{"formula": "Mo2ZrO8", "sg": "#12", "case": "wavelength: 589", "xc": "HSE06 with independent particles, at long wavelengths", "long-wave refractive index by independent particles on HSE06's bands": 1.97, "long-wave birefringence by independent particles on HSE06's bands": 0.058}
{"formula": "SnGa4S7", "sg": "#7", "experiment": "band gap = 3.1 eV", "xc": "r2SCAN meta-GGA", "theoretical least direct gap [eV]": 2.91}
{"formula": "ZnPtSr2", "sg": "#160", "xc": "r²SCAN+rVV10", "bulk modulus [GPa]": 29}
{"formula": "PdLaKO3", "sg": "#71", "case": "neutral V_O defect, O-rich", "xc": "r2SCAN meta-GGA", "defect formation energy [eV]": 2.27}
{"formula": "CaLiN", "sg": "#62", "xc": "evGW0 from r²SCAN", "least direct gap by evGW0 [eV]": 2.76}
{"formula": "Dy2Co2I", "sg": "P63/mmc", "case": "(0001) surface", "xc": "r2SCAN meta-GGA", "adsorption energy of whole NH3 in r2SCAN [eV]": -0.84}
{"formula": "SnThN", "sg": "#129", "case": "neutral V_N defect", "xc": "r2SCAN meta-GGA", "change of the net moment by a vacancy [μB]": 0.00}
{"formula": "ε-CoSi", "xc": "r²SCAN with the RPA's correction", "mean energy of a set of vacancies with the RPA's correction [eV]": 1.07}
{"formula": "Zn2Te3O8", "sg": "#15", "xc": "r2SCAN meta-GGA", "electronic permittivity by r2SCAN": 4.06}
{"formula": "Ho6P5", "sg": "#12", "case": "(131) surface plane", "xc": "r2SCAN meta-GGA", "remark": "on (131), next to Ho", "barrier to splitting adsorbed NH3 in r2SCAN [eV]": 0.89, "energy of NH3's fragments side by side in r2SCAN [eV]": -2.29, "transition-state energy for splitting NH3 in r2SCAN [eV]": -0.14}
{"formula": "Ag4CdGe2S7", "sg": "Cc", "xc": "HSE06 hybrid DFT", "theoretical least direct gap [eV]": 1.92, "density [g/cm³]": 4.71, "energy above competing phases [meV/atom]": 3}
{"formula": "GaBe2CuS4", "sg": "#121", "xc": "PBE0", "theoretical band gap [eV]": 4.12}
{"formula": "cotunnite-type CaF2", "case": "(100) surface plane", "experiment": "CaF2 (Fm-3m): surface energy = 0.45 J/m² (experimental)", "xc": "r2SCAN meta-GGA", "surface energy [J/m2]": 0.74}
{"formula": "Ag7Al3", "sg": "C2/m", "xc": "r2SCAN meta-GGA", "energy of formation [eV/atom]": -0.03}
{"formula": "SnPbCaO3", "sg": "#62", "case": "no spin", "xc": "r2SCAN meta-GGA", "density [g/cm³]": 6.06, "cohesive energy [eV/atom]": 4.65}
{"formula": "USb2O6", "sg": "#12", "xc": "r²SCAN+rVV10", "exfoliation energy [meV/Å²]": 35.7, "exfoliation energy without the dispersion term [meV/Å²]": 17.51}
{"formula": "Bi2Rh3Se2", "sg": "#12", "xc": "r2SCAN meta-GGA", "shear modulus [GPa]": 26, "Young's modulus [GPa]": 68}
{"formula": "high-temperature Ru2Ge3", "experiment": "volume = 14.76 Å³/atom (diffraction)", "xc": "r²SCAN+rVV10", "volume [Å³/atom]": 15.1}
{"formula": "Fe4Nd2Ba2O11", "sg": "#65", "case": "(110) surface plane", "xc": "r2SCAN meta-GGA", "remark": "4f levels left out", "ionization energy [eV]": 3.47}
{"formula": "Ni3Zr2Si", "sg": "#194", "case": "(10-12) surface plane", "xc": "r2SCAN meta-GGA", "remark": "on (10−12), with the saddle 0.89 eV below the gas", "barrier to splitting gaseous H2O in r2SCAN [eV]": 0.00}
{"formula": "ZrRh3Ge2", "sg": "Pmc21", "xc": "r2SCAN meta-GGA", "volume [Å³/atom]": 15.6}
{"formula": "Zn15CdO16", "sg": "#8", "xc": "B3LYP", "energy of formation [eV/atom]": -1.63}
{"formula": "Ga4CoFe2", "sg": "#12", "xc": "r2SCAN meta-GGA", "largest atomic moment [μB]": 2.43, "magnetisation [T]": 0.00, "size of the spin polarisation at Fermi level [%]": 0.00}
{"formula": "Pd2Sc", "sg": "#70", "case": "(131) surface plane", "xc": "r2SCAN meta-GGA", "adsorption energy of whole N2 in r2SCAN [eV]": -0.41}
{"formula": "Zn2Co6CN", "sg": "#123", "case": "(100) surface plane", "xc": "r2SCAN meta-GGA", "surface energy [J/m2]": 1.89}
{"formula": "ZrCeSb", "sg": "#139", "xc": "r2SCAN meta-GGA", "density [g/cm³]": 7.09, "energy above competing phases [meV/atom]": 48, "cohesive energy [eV/atom]": 4.96, "states at Fermi level [per eV per atom]": 0.83}
{"formula": "Hf2Sc3Sb3", "sg": "#63", "xc": "r2SCAN meta-GGA", "density [g/cm³]": 7.31, "energy above competing phases [meV/atom]": 8, "cohesive energy [eV/atom]": 4.91, "states at Fermi level [per eV per atom]": 0.48}
{"formula": "Al31Ge16SbTe16", "sg": "#3", "xc": "HSEsol", "theoretical band gap [eV]": 0.84}
{"formula": "In2Si2O7", "sg": "#12", "xc": "r²SCAN+rVV10", "electrons' distance to the next band at their edge [eV]": 3.61, "holes' least distance to the next band, among the states near their edge [eV]": 0.00, "hole mass in the lightest direction [mₑ]": 2.49, "hole mass in the heaviest direction [mₑ]": 16.04, "distance from the holes' edge to the other spin's [eV]": 0.00, "holes' distance to the next band at their edge [eV]": 0.41}
{"formula": "InGeTe2", "sg": "R-3m", "case": "(21-34) surface", "xc": "r²SCAN+rVV10", "surface energy [J/m2]": 0.41}
{"formula": "Ga2Co3Mn3", "sg": "#47", "xc": "r2SCAN meta-GGA", "volume [Å³/atom]": 12.7}
{"formula": "AgNa2F4", "sg": "#14", "xc": "r2SCAN meta-GGA", "largest atomic moment [μB]": 0.56, "magnetisation [T]": 0.00, "lead of parallel spins over the best other order [meV per magnetic atom]": -1}